With PBEsol+DMFT, we obtain for the (110) facet of Ta<sub>5</sub>Mo [P4/mmm] (4.6 Å film) a calculated E<sub>gap</sub> of 0.00 eV.
Calculations on the (010) facet of In<sub>3</sub>AlN<sub>2</sub>As<sub>2</sub> [Cm] (7.3 Å film) with hybrid DFT (HSE06) yield a calculated E<sub>gap</sub> of 0.73 eV.
With hybrid DFT (HSE06), we obtain for the (10-10) surface of YPtSn [P-62m] (6.4 Å film) a calculated E<sub>gap</sub> of 0.00 eV.
Calculations on Hf3Cu4Si2 [P-62m] with r2SCAN+SOC yield a calculated E<sub>gap</sub> of 0.00 eV.
With HISS, we obtain for MgSnCoF<sub>6</sub> [P312] a calculated E<sub>gap</sub> of 5.71 eV.
With optPBE-vdW, we obtain for the (10-10) facet of Zr<sub>3</sub>Ru<sub>2</sub>NiGa<sub>3</sub> [P-62m] (6.1 Å film) a calculated E<sub>gap</sub> of 0.00 eV.
With hybrid DFT (HSE06), we obtain for the (010) surface of TiFeSi [Pnma] (3.9 Å film) a calculated E<sub>gap</sub> of 0.00 eV.
With HSEsol, we obtain for the (010) facet of Sr<sub>3</sub>Au<sub>2</sub>Ga<sub>4</sub> [C2/m] (9.0 Å film) a calculated E<sub>gap</sub> of 0.00 eV.
With DFT-LDA, we obtain for an atomically thin sheet of AgP<sub>2</sub>BiSe<sub>6</sub> [R-3] (1 layer) a calculated E<sub>gap</sub> of 1.43 eV. As measured, bulk AgP2BiSe6 (R-3) has a band gap of 1.44 eV (single crystal, optical transmission).
With hybrid DFT (HSE06), we obtain for the (100) facet of Sr<sub>2</sub>Sc<sub>2</sub>Bi<sub>2</sub>S [I4/mmm] (12.2 Å film) a calculated E<sub>gap</sub> of 0.00 eV.
With hybrid DFT (HSE06), we obtain for the (100) facet of ScNiAlN [P4/nmm] (6.6 Å film) a calculated E<sub>gap</sub> of 0.00 eV.
With rev-vdW-DF2, we obtain for CaMgPt<sub>2</sub>Al [I-4m2] a calculated E<sub>gap</sub> of 0.00 eV.
Calculations on a film with its surfaces parallel to the (110) planes of Y<sub>8</sub>RuCu<sub>2</sub> (about 10 Å thick (on the ordered crystal's own axes), with La for the outermost Y) with DFT (r2SCAN) yield a calculated E<sub>gap</sub> of 0.00 eV.
Calculations on an atomically thin sheet of ZrSn<sub>2</sub>S<sub>6</sub> [P-31m] (1 layer) with HSE06+D3 yield a calculated E<sub>gap</sub> of 1.91 eV.
With DFT (r2SCAN), we obtain for the (10-10) facet of Ti<sub>3</sub>Cu<sub>4</sub>Si<sub>2</sub> [P-62m] (10.5 Å film) a calculated E<sub>gap</sub> of 0.00 eV.
With hybrid DFT (HSE06), we obtain for MgPt<sub>4</sub>Ni<sub>2</sub>Pd<sub>2</sub> [Imm2] a calculated E<sub>gap</sub> of 0.00 eV.
Calculations on HfTi3N4Se2 [Cm] with DFT (PBEsol) yield a calculated E<sub>gap</sub> of 0.00 eV.
With hybrid DFT (HSE06), we obtain for VGe2O6 [C2/c] (remark: doubtful) a calculated E<sub>gap</sub> of 2.63 eV.
Calculations on Ca<sub>2</sub>AlBiO<sub>6</sub> [P2<sub>1</sub>/c] with HSEsol yield a calculated E<sub>gap</sub> of 3.33 eV.
With hybrid DFT (HSE06), we obtain for the (101) facet of NiSe (nickel selenide) [P4<sub>2</sub>/mnm] (9.3 Å film) a calculated E<sub>gap</sub> of 0.00 eV.
With DFT (PBEsol), we obtain for the (101) facet of MgPd<sub>5</sub>Ag<sub>4</sub> [P4/mmm] (6.2 Å film) a calculated E<sub>gap</sub> of 0.00 eV.
With hybrid DFT (HSE06), we obtain for the (11-20) surface of MgMoN2 [P63/mmc] (7.2 Å film) a calculated E<sub>gap</sub> of 0.77 eV.
With hybrid DFT (HSE06), we obtain for the (10-10) facet of Mg<sub>3</sub>Y<sub>3</sub>Au<sub>2</sub>Cu [P-62m] (6.5 Å film) a calculated E<sub>gap</sub> of 0.00 eV.
Calculations on SrRuIrGa<sub>2</sub> [I-4m2] with hybrid DFT (HSE06) yield a calculated E<sub>gap</sub> of 0.00 eV.